Ba6NiAu (P-31c) (on the lattice of Ba6NiCu) was studied in DFT (PBEsol), where its density of states within about 0.4 eV of the Fermi energy equals 0.917 states/eV per atom, its arithmetic mean of the Voigt and Reuss shear moduli equals 8.42 GPa, its Young's modulus (Voigt–Reuss–Hill average) equals 21.27 GPa, its single-crystal elastic constant C11 equals 25.95 GPa, its single-crystal elastic constant C12 equals 9.32 GPa and its single-crystal elastic constant C13 equals 8.67 GPa. Within r2SCAN meta-GGA, MnRuRhGa (R3m) (P = 6 GPa) is found to have a density of states within about 0.4 eV of the Fermi energy of 0.496 states/eV per atom and a maximum spin magnetic moment on a single atom of 3.554 μB. Within r2SCAN meta-GGA, FeCo2Ni9 (P4/mmm) is found to have a density of states within about 0.4 eV of the Fermi energy of 0.951 states/eV per atom, a spin polarisation in the vicinity of the Fermi level of -70.76 %, a single-crystal elastic constant C11 of 224.5 GPa, a single-crystal elastic constant C12 of 244.6 GPa, a single-crystal elastic constant C13 of 166.4 GPa and a single-crystal elastic constant C33 of 307.1 GPa. UPdSb2 (P4/nmm) (biaxially strained by +3% in the (001) plane) was studied in MS-PBEl (remark: doubtful: the cells may be in different spin or electronic states, so their differences needn't come from the stated change), where its density of states within about 0.4 eV of the Fermi energy equals 1.130 states/eV per atom and its maximum spin magnetic moment on a single atom equals 2.063 μB. Hf2NbVN4 (P-1) (ordered, space group P-1, 80% unlike pairs) was studied in HSEsol, where its density of states within about 0.4 eV of the Fermi energy equals 0.117 states/eV per atom. Ag2CdSnSe3Te (Ama2) was studied in DFT (PBEsol), where its density of states within about 0.4 eV of the Fermi energy equals 0.321 states/eV per atom and its configurational energy (Cm ordering taken as zero) equals 43.55 meV/atom. Within DFT (PBEsol), V3ZnN2 (P63/mmc) is found to have a density of states within about 0.4 eV of the Fermi energy of 0.613 states/eV per atom. IrIn2 (Fddd) was studied in r²SCAN+SOC, where its density of states within about 0.4 eV of the Fermi energy equals 0.530 states/eV per atom. Sc3WN4 (P2/c) was studied in DFT-LDA, where its density of states within about 0.4 eV of the Fermi energy equals 0.190 states/eV per atom. Within optB88-vdW, CoPtZnO4 (Imma) is found to have a density of states within about 0.4 eV of the Fermi energy of 0.569 states/eV per atom, a spin polarisation in the vicinity of the Fermi level of -46.87 % and a maximum spin magnetic moment on a single atom of 2.407 μB. Within DFT (PBEsol), Nb2TiVO8 (Cmmm) is found to have a density of states within about 0.4 eV of the Fermi energy of 0.457 states/eV per atom, a spin polarisation in the vicinity of the Fermi level of 55.17 % and a maximum spin magnetic moment on a single atom of 1.430 μB. Within DFT (PBEsol), TaMoN2 (Pmm2) (ordered, space group Pmm2, 17% unlike pairs) is found to have a density of states within about 0.4 eV of the Fermi energy of 0.348 states/eV per atom. Within r2SCAN meta-GGA, SrNiPdAlSi (Pma2) (in the SrNiPdGaSi lattice) is found to have a density of states within about 0.4 eV of the Fermi energy of 0.590 states/eV per atom. Ti8Co7Ir (I4/mmm) (P = 4 GPa) was studied in HSE06 hybrid DFT, where its density of states within about 0.4 eV of the Fermi energy equals 0.394 states/eV per atom, its spin polarisation in the vicinity of the Fermi level equals 59.95 % and its maximum spin magnetic moment on a single atom equals 1.755 μB. Within r²SCAN+rVV10, CuSn3O4 (P4mm) (biaxially strained by -1% in the (001) plane) is found to have a density of states within about 0.4 eV of the Fermi energy of 0.166 states/eV per atom, a strain energy of 2.617 meV/atom and a mean in-plane stress (negative in compression) of -2.384 GPa. Within DFT (PBEsol), Zr3W3C5 (Cm) (+2% biaxial strain in the (001) plane) is found to have a density of states within about 0.4 eV of the Fermi energy of 0.378 states/eV per atom, a strain energy of 13.03 meV/atom and a mean in-plane stress (negative in compression) of 8.672 GPa. Within HSE06 hybrid DFT, Ba2ScSnO6 (Fm-3m) is found to have a density of states within about 0.4 eV of the Fermi energy of 0.592 states/eV per atom. In6N3As2Sb (Cm) was studied in SOGGA, where its density of states within about 0.4 eV of the Fermi energy equals 0.110 states/eV per atom. TaMo4Se10 (P1) was studied in TM, where its density of states within about 0.4 eV of the Fermi energy equals 0.351 states/eV per atom. Within HSE12s+SOC, La6GeTe3S2 (C2/m) (+2.4% axial strain in the [010] direction) is found to have a density of states within about 0.4 eV of the Fermi energy of 0.390 states/eV per atom. HfZr2TaTe8 (C2/m) was studied in rev-vdW-DF2, where its density of states within about 0.4 eV of the Fermi energy equals 0.451 states/eV per atom. Within r²SCAN+rVV10, Sc8Fe2InGa5 (I4/mmm) is found to have a density of states within about 0.4 eV of the Fermi energy of 0.398 states/eV per atom. NbFe2Co8 (C2/m) (+1.8% shear strain between [010] and [100]) was studied in DFT (PBEsol), where its density of states within about 0.4 eV of the Fermi energy equals 1.175 states/eV per atom, its spin polarisation in the vicinity of the Fermi level equals -28.83 %, its maximum spin magnetic moment on a single atom equals 2.429 μB, its strain energy equals 1.626 meV/atom and its shear stress τ equals 2.655 GPa. Within DFT-LDA, Mg4NiPtS8 (C2/m) (+1.6% [100] uniaxial strain, lateral dimensions fixed) (remark: doubtful: the average over energy may be far from the value at the Fermi level itself, and can even change the other way) is found to have a density of states within about 0.4 eV of the Fermi energy of 0.388 states/eV per atom. Within r2SCAN meta-GGA, La2MnO4 (I4/mmm) is found to have a density of states within about 0.4 eV of the Fermi energy of 0.236 states/eV per atom, a spin polarisation in the vicinity of the Fermi level of -26.41 % and a maximum spin magnetic moment on a single atom of 4.055 μB. ordered Zr0.5Ti0.5N (P3m1) was studied in r2SCAN meta-GGA, where its density of states within about 0.4 eV of the Fermi energy equals 0.362 states/eV per atom. SnGe4Pb7 (P3m1) was studied in r2SCAN meta-GGA, where its density of states within about 0.4 eV of the Fermi energy equals 0.521 states/eV per atom. Sn3CuAu2 (R-3c) was studied in rMS-RPBEl, where its density of states within about 0.4 eV of the Fermi energy equals 0.347 states/eV per atom. Within DFT (PBEsol), L10 PdFe (remark: not the ground state) is found to have a density of states within about 0.4 eV of the Fermi energy of 1.268 states/eV per atom, a maximum spin magnetic moment on a single atom of 2.875 μB, a spin-orbit-induced magnetic anisotropy energy (positive for an easy axis) of 0.028 meV/atom, a Ku of 0.347 MJ/m³ and an atomic orbital magnetic moment (most magnetic element) of 0.111 μB. As measured, PdFe (P4/mmm) has an ordered moment of 3.01 μB (for Fe, extrapolated from room temperature to 0 K, by neutron diffraction) and a magnetic anisotropy constant of 1.8 MJ/m³. Within r²SCAN+SOC, Y4SiPTeSe (Imma) (C2/m order with 100% unlike pairs) is found to have a density of states within about 0.4 eV of the Fermi energy of 0.242 states/eV per atom. MgFe2O3 (Immm) was studied in N12, where its density of states within about 0.4 eV of the Fermi energy equals 0.532 states/eV per atom, its spin polarisation in the vicinity of the Fermi level equals -72.72 % and its maximum spin magnetic moment on a single atom equals 3.506 μB. Within PBEsol+SOC, Ba2CoOsO6 (P4/mmm) (ordered, space group P4/mmm, 33% unlike pairs) is found to have a density of states within about 0.4 eV of the Fermi energy of 0.600 states/eV per atom, a maximum spin magnetic moment on a single atom of 2.261 μB, a magnitude of the largest atomic orbital magnetic moment of 0.092 μB and a configurational energy (Fm-3m ordering taken as zero) of 33.45 meV/atom.